First-principles data

Crystal  Symmetry  System  Method  Calculated direct band gap [eV]  lab value
Ga₂AlP₃  P6₃mc  -  HSE06@PBE  2.430  -
barium yttrium tantalate  Fm3̄m  ε_[110] = -1%, uniaxial  GGA-PBEsol  3.317  unstrained Ba2YTaO6 (Fm-3m): band gap 4.6 eV (powder, diffuse reflectance)